First-principles data

With r²SCAN, we obtain for pyrite-type PdSe2(100) (12.6 Å thick) a workfunction of 5.04 eV. Measurements on PdSe2 (puckered pentagonal layered, Pbca) find a work function of 4.88 eV (film, 20 layers, Kelvin probe force microscopy). With GGA-PBE, we obtain for Cu substituting for Ag (next to 12 Ag) in LiAg7 (space group Fm-3m) (1 in 28) a density of states within about 0.4 eV of the Fermi energy of 0.282 states/eV per atom.